Crystal	Symmetry	Case	Functional	Volume [Å³/atom]	measured
Se$_2$S	P1, No. 1	-3.6% biaxial strain in the (001) plane	r2SCAN+rVV10	27.8	-
BaLiPt	P4/nmm	-	DFT (LDA)	22.9	-
W$_5$Mo intermetallic	P4/mmm, No. 123	-	EAM (force field)	15.9	-
Au2Ag3	R-3m	-	SevenNet-l3i5 (machine-learned potential)	18.0	-
C$_6$H$_3$F$_5$O$_3$Se	P$\bar{1}$, No. 2	at 1 GPa	rVV10	10.7	-
C$_4$H$_6$N$_2$Te$_2$Ge	Pmmn, No. 59	at 4 GPa	r2SCAN+D3(BJ)	12.7	-
Pt$_3$Ni intermetallic	P4/mmm, No. 123	+1.6% uniaxial strain along [001]	PET-OMat-S (machine-learned potential)	14.5	-
La$_2$Hf$_2$O$_7$ (LHO)	C2/m, No. 12	-	CHGNet 0.3.0 (machine-learned potential)	18.3	-
fcc argon	Fm$\bar{3}$m, No. 225	-	vdW-DF3-opt2	35.7	-
NiCu5	Cmmm	-	MEAM (force field)	11.6	-
PdCu$_2$Al$_3$ intermetallic	P4/mmm, No. 123	-	r2SCAN-L	13.5	-
Co$_2$Pt$_6$Ni intermetallic	Fmmm, No. 69	-	DFT-PBEsol	13.6	-
calcium platinum zinc germanide (CaPt$_2$ZnGe)	P4/nmm, No. 129	-	hybrid DFT (HSE06)	18.6	-
C$_5$H$_5$BrIN	P2$_1$/m, No. 11	-	r2SCAN+D3(BJ)-ATM+SOC	14.6	-
Co3Pd5	P4/mmm	+3% biaxial strain in the (001) plane	MEAM (force field)	13.7	-
RuIrNi$_3$Al$_5$ intermetallic	P4mm, No. 99	+3% biaxial strain in the (001) plane	DFT-PBEsol	12.7	-
Pt10PbSi	Pmmm	-	HISS	15.4	-
B19 TiPd	Pmma, No. 51	-0.5% uniaxial strain along [001]	SOGGA	14.9	unstrained TiPd (Pm-3m): volume = 16.08 Å³/atom (diffraction)
Cu$_2$MnSiS$_3$Se	Cm, No. 8	at 2.5 GPa	DFT-PBEsol	18.0	-
In3Al2GaN5As	Cm	-0.5% uniaxial strain along [010]	DFT (r2SCAN)	14.7	-
Ta4AuC2Bi	P-6m2	-	DFT-PBEsol	15.4	-
ordered Cd$_{0.25}$Hg$_{0.75}$S	R3m, No. 160	+1.6% uniaxial strain along [1-100]	PBEsol+D3(BJ)	24.8	-
C$_5$H$_{14}$ClN$_3$	P2$_1$/c, No. 14	at 6 GPa	HSE06+D3	6.8	C5H14ClN3 (P21/c) at ambient pressure: volume = 8.91 Å³/atom (120 K, diffraction)
BaAgNiAl5	C2/m	-	MACE-MPA-0 (machine-learned potential)	19.7	-